Crystal  Symmetry  experiment  Theory  Result
Zr4CoAl  I422  -  r²SCAN  volume-specific absorption cross-section σ_abs/V of a small sphere in H₂O (400–700 nm) 17 μm²/μm³; volume-specific absorption cross-section σ_abs/V of a small sphere in H₂O (700–1350 nm) 4.6 μm²/μm³
BaIr2GaP  I4mm  -  r²SCAN  product of resistivity and electron mean free path along the least favourable axis 42.6 ×10⁻¹⁶ Ω m²
LaAl3(BO3)4  R32  -  r²SCAN  La 5d electron count per atom (filled states) 1.1; normalized first moment of the occupied La 5d projected density of states about the VBM -3.27 eV; La 4f electron count per atom (filled states) 0.2; normalized first moment of the occupied La 4f projected density of states about the VBM -2.19 eV; Al 3p electron count per atom (filled states) 0.7; normalized first moment of the occupied Al 3p projected density of states about the VBM -4.71 eV
C14H19NO  Pc  -  r2SCAN+rVV10  nearest-neighbour bond length d(H–O) 1.00 Å; nearest-neighbour bond length d(H–N) 1.02 Å; nearest-neighbour bond length d(C–H) 1.08 Å; minimum C–C interatomic distance 1.33 Å
KCaCuCl4  P21/m  -  HSE  calculated VBM–CBM gap 4.48 eV
ZrTi2NiIr2Al3  Amm2  -  r²SCAN  product of resistivity and electron mean free path along the least favourable axis 212 ×10⁻¹⁶ Ω m²
La2Ru2Sn  C2/c  -  r²SCAN  EFG Vzz (La) -11.1 ×10²¹ V/m²; lanthanum electric field gradient (EFG) asymmetry parameter 0.86; La quadrupolar coupling constant CQ (absolute value) 55.1 MHz; frequency of the uppermost La NQR line 10.9 MHz; EFG Vzz (Ru) -0.98 ×10²¹ V/m²; ruthenium electric field gradient (EFG) asymmetry parameter 0.88
Mg3NiIr2In3  P-62m  -  r²SCAN  mean atoms-in-molecules (AIM) charge on Mg 1.60 e; mean atoms-in-molecules (AIM) charge on Ni -0.82 e; mean atoms-in-molecules (AIM) charge on Ir -2.02 e; mean atoms-in-molecules (AIM) charge on In 0.02 e
Hf2V3Rh  R-3m  -  r²SCAN  interband ε2 at 0.5 eV 83; interband ε2 at 0.75 eV 79; interband ε2 at 1 eV 50; interband ε2 at 1.25 eV 46; interband ε2 at 1.5 eV 49; interband ε2 at 2 eV 29
C7H14Cl2N4O2Zn  P-1  -  r2SCAN+rVV10  G 5.2 GPa; Young's modulus of elasticity 13.5 GPa; Poisson coefficient 0.31; crystal density 1.78 g/cm³; bulk modulus under hydrostatic loading 11.3 GPa; A^U 3.7
Sc2Ir2Ga  Immm  -  r²SCAN  PDOS(EF) of scandium 3d orbitals per eV per atom of Sc 0.46; PDOS(EF) of iridium 5d orbitals per eV per atom of Ir 0.29; PDOS(EF) of gallium 4s orbitals per eV per atom of Ga 0.046; PDOS(EF) of gallium 4p orbitals per eV per atom of Ga 0.35
Mg4Rh  I4/m  -  r²SCAN  bulk modulus B 54 GPa
C10H20CaN2O8S2  P-1  -  r2SCAN+rVV10  conduction-band effective mass 5.70 m0
SrRuSbO6  P312  -  r²SCAN  Weiss temperature -146 K
Tl2NpTa3O12  R-3m  -  r²SCAN  Ta quadrupolar coupling constant CQ (absolute value) 1924 MHz; frequency of the uppermost Ta NQR line 412 MHz
Ru3PdGa4  Pmmm  -  r²SCAN  CIE L* 74; CIELAB a* 0.00; color parameter b* -1; CIELAB chroma C* 1
C2H9ClFeN3O3S  P-1  -  r2SCAN+rVV10  EFG Vzz (Fe) 4.53 ×10²¹ V/m²; iron electric field gradient (EFG) asymmetry parameter 0.63; EFG Vzz (S) -13.1 ×10²¹ V/m²; sulfur electric field gradient (EFG) asymmetry parameter 0.82; S quadrupolar coupling constant CQ (absolute value) 22.0 MHz; frequency of the uppermost S NQR line 12.2 MHz
Gd4GeI6  C2/c  -  r2SCAN+rVV10  nearest-neighbour bond length d(Gd–Ge) 2.80 Å; nearest-neighbour bond length d(Gd–I) 3.01 Å
Mn2Ni9As  P4/mmm  -  r²SCAN  atomic volume 11.2 Å^3/atom
MoTe2  C2/m  -  r2SCAN+rVV10  volume-specific absorption cross-section σ_abs/V of a small sphere in H₂O (400–700 nm) 6.7 μm²/μm³; volume-specific absorption cross-section σ_abs/V of a small sphere in H₂O (700–1350 nm) 3.1 μm²/μm³
Sr2YCu2CrO8  P4/mmm  -  r2SCAN+U  ⟨V_Bader⟩(Sr) 15.8 Å³; ⟨V_Bader⟩(Y) 11.8 Å³; ⟨V_Bader⟩(Cu) 9.2 Å³; ⟨V_Bader⟩(Cr) 6.2 Å³; ⟨V_Bader⟩(O) 11.9 Å³
ordered PbTe0.5Se0.5  R-3m  PbTe0.5Se0.5 (alloy, Fm-3m): band gap 0.3 eV (300 K, optical gap)  HSE  calculated smallest direct gap 0.94 eV; calculated electronic band gap Eg with SOC included 0.20 eV; calculated spin-orbit-corrected direct band-gap energy 0.22 eV
Cs4TlBr5  I4  -  r2SCAN+rVV10  nearest-neighbour bond length d(Tl–Br) 3.18 Å; nearest-neighbour bond length d(Cs–Br) 3.54 Å
Rb2CuMoSe4  Fddd  -  r2SCAN+rVV10  nearest-neighbour bond length d(Mo–Se) 2.38 Å; nearest-neighbour bond length d(Cu–Se) 2.42 Å; nearest-neighbour bond length d(Rb–Se) 3.51 Å